Computed values

Formula, Symmetry, System, observed, Theory, Remark, Result
L12 TiPt3, Pm-3m, -0.5% uniaxial strain along [001], unstrained TiPt3 (Pm-3m): volume = 14.80 Å³/atom (diffraction), optB88-vdW, -, mean atomic volume 15.4 Å³ per atom
Fe6O, P-31m, -, -, PET-OMat-S (machine-learned potential), doubtful: the cell is unstable against strain in DFT, Hill shear modulus 17.55 GPa; aggregate Young's modulus Y (VRH) 48.52 GPa; elastic constant C11 93.96 GPa; elastic constant C12 75.16 GPa; elastic constant C13 34.59 GPa; elastic constant C33 142.1 GPa
ZnWO₄ (zinc tungsten oxide), I4₁/a, -, "ZnWO4 (wolframite, P2/c): density = 7.872 g/cm³ (298 K, X-ray diffraction)", PBEsol, -, crystallographic density D_x 7.974 g/cm3; mean NN distance 1.857 angstrom; lattice parameter along the a axis 4.836 angstrom; unit cell dimension c 11.15 angstrom; mean distance between the zinc site and the 8 closest atoms 2.278 angstrom
Na₂Zn₂BiAs, P4̄m2, -, -, HSE06, -, mean atomic volume 23.8 Å³ per atom
CHN, I4mm, -, -, AFQMC, -, cohesive energy 4.650 eV atom⁻¹
CaMgGa₂Al, I4̄m2, -, -, MACE-MPA-0 (machine-learned potential), -, B_0 49 GPa
CS2, P42/mnm, -, -, optPBE-vdW, doubtful, directionally averaged hole effective mass (harmonic mean) 1.028 m₀
PuRh₃, Pm3̄m, +2% (110) biaxial strain, unstrained PuRh3 (Pm-3m): volume = 16.11 Å³/atom (diffraction), rVV10, -, mean atomic volume 16.8 Å³ per atom
In₄Al₃P₆Sb, R3m, -, -, PET-OMAD-S (machine-learned potential), -, mean atomic volume 24.4 Å³ per atom
Cd₄MgS₅, I4̄m2, -, -, r2SCAN, -, B_0 61 GPa
MgIr₂CoC, P4/mmm, -, -, PBEsol, -, minimum optical phonon frequency ω_min at the Γ point (imaginary modes negative) 103.0 1/cm
Ni₆CuAgIn₄, I4/mmm, -, -, r2SCAN, -, B_0 145 GPa